With HSE06, we obtain for a sheet of SnS2 an ionization potential (IP) of 7.36 eV.
Calculations on chalcopyrite AgAlSe2 in I-42d with PBE0+D3(BJ)-ATM yield a calculated VBM–CBM gap of 2.81 eV. Experiment gives it a band gap of 2.7 eV (powder, diffuse reflectance).
Calculations on trigonal ordered Hg0.5Zn0.5S0.5Se0.5 in P3m1 with Stillinger-Weber (force field) yield a volume of 24.0 Å³ per atom.
With PBEsol, we obtain for trigonal ordered MnSb0.5As0.5 in P-3m1 (4/4 superlattice) an electronic density of states near the Fermi level (within about 0.4 eV) of 0.810 states/eV per atom, a spin polarization near the Fermi level of -30.08 % and a highest spin moment of any atom of 2.727 Bohr magnetons.
Calculations on a sheet of PtO2 (two layers, turned 180°, O over a deeper O) with PBE+D3(BJ) yield a binding energy per unit area between the two layers of 0.414 J/m².
With MACE-MPA-0 (machine-learned potential), we obtain for trigonal ordered Ba0.5Ca0.5Al2PbSi in P3m1 (1/1 superlattice) an elastic constant C44 of 12.46 GPa.
With PBE, we obtain for tetragonal potassium lanthanum ruthenium oxide (KLaRu2O6) in P4/mmm (remark: doubtful: it includes the strain energy of another functional's geometry) an enthalpy of formation of -1.68 eV/atom.
Calculations on monoclinic LaYH2O4 in Pm (1/1 superlattice) with MACE-MPA-0 (machine-learned potential) yield a volume of 12.5 Å³ per atom.
Calculations on CdZnSeS in P-4m2 (2 + 2 superlattice) with PBEsol yield an average electron effective mass of 0.11 m₀.
With PBEsol, we obtain for TiHfS4 in Cmmm a lattice parameter a of 8.344 Å, a lattice parameter b of 8.416 Å, a cell length c of 3.502 Å, a crystallographic density D_x of 4.788 g/cm^3, a mean NN distance of 2.421 Å and an average distance between Hf and its 6 nearest neighbours of 2.499 Å.
With PBEsol, we obtain for InAlPBi in P3m1 (remark: doubtful: it includes the strain energy of another functional's geometry) an enthalpy of formation of 0.02 eV/atom.
Calculations on a two-dimensional crystal of MoSSe (two monolayers in the same orientation, selenium above molybdenum) with PBEsol (remark: doubtful) yield a conduction band minimum below the vacuum level of 5.15 eV.